DFT results

formula & space group & case & measured & functional & remark & result \\
\hline
GeS & - & Al substituting for Ge in a sheet, 1 in 16 & - & HISS & doubtful & EA 3.98 eV \\
RbK2H2F & I4/mmm, No. 139 & - & - & DFT (PBEsol) & - & formation energy from the elements -1.04 eV atom⁻¹ \\
Pt2CuGa & I4/mmm, No. 139 & neutral gallium on the copper site, 32-atom cell, from the pure elements & - & rev-vdW-DF2 & doubtful: it includes the strain energy of another functional's geometry & formation energy E_f -0.35 eV \\
GeO2 & I-4, No. 82 & aluminum dopant on a germanium site, 1 in 12 & undoped GeO2 (rutile, P42/mnm): band gap = 4.68 eV (10 K, optical absorption) & DD-r2SCANH & doubtful & calculated maximum bandgap in the neighbourhood of the Fermi energy 4.665 eV \\
CrRh2 & P63/mmc & (0001) surface, 6.4 Å film & - & DFT (r2SCAN) & - & density of states N(E) averaged over approximately EF ± 0.2 eV 0.671 states/eV per atom \\
LuAuSi & P-6m2 & - & - & GAM & doubtful & density of states N(E) averaged over approximately EF ± 0.4 eV 0.301 states/eV per atom \\
Ga2AlN3 & P-4m2, No. 115 & neutral hydrogen in an interstitial position, 48-atom cell, from the pure elements & - & DFT (LDA) & doubtful: it includes the strain energy of another functional's geometry & formation energy E_f 2.73 eV \\
Bi2SSeCl2 & P3m1, No. 156 & antimony dopant on a bismuth site (next to 3 Cl and 3 Se), 1 in 8 & - & r2SCAN+D3(BJ) & - & energy of substitution 0.50 eV \\
Mg2MnO3 & Immm, No. 71 & aluminum dopant on a manganese site, 1 in 6 & - & DFT (r2SCAN) & doubtful: the moment doesn't fit the electron count, so bands are partly filled on this k-mesh & net spin magnetization integrated over the cell 4.201 μ_B; largest local spin magnetic moment μ_spin 4.295 μ_B \\
TiPt2Zn2 & C2/m, No. 12 & (001) surface, 13.3 Å film & - & DFT (PBEsol) & - & work function φ 4.67 eV \\
VMn3Te8 & - & Cr substituting for Mn in a sheet, 1 in 9 & - & r2SCAN+rVV10 & - & largest local spin magnetic moment μ_spin 3.617 μ_B \\
TlFeS2 & C2/m, No. 12 & (100) surface, 15.1 Å film & - & DFT (PBEsol) & not the ground state; doubtful & work function φ 4.04 eV \\
CaRh2Ge2 & I4/mmm, No. 139 & (100) surface, 6.2 Å film & - & DFT (r2SCAN) & - & work function φ 4.22 eV \\
Rb2MgZn2Se4 & C2/m, No. 12 & (010) surface, 4.0 Å film & - & hybrid DFT (HSE06) & - & surface formation energy 0.35 J/m2 \\
YScAgIn & F-43m, No. 216 & neutral yttrium on the indium site, 32-atom cell & - & DFT (r2SCAN) & - & average nearest-neighbor outward relaxation at the defect site 0.063 angstrom; max. displacement of host atoms 0.182 angstrom \\
Co6Ga2Al4ZnIn & C2/m, No. 12 & - & - & PET-OMat-S (machine-learned potential) & - & modulus of rigidity (Hill average) 73.70 GPa; E_Hill 188.3 GPa; ω_max(Γ) of the simulation cell 362.0 cm-1; mixing energy relative to Co3GaAl2In and Co3GaAl2Zn in the C2/m structure 3.399 meV/atom; polycrystalline Poisson's ratio ν (Hill average) 0.277; polycrystalline P-wave velocity 5.939 km s⁻¹ \\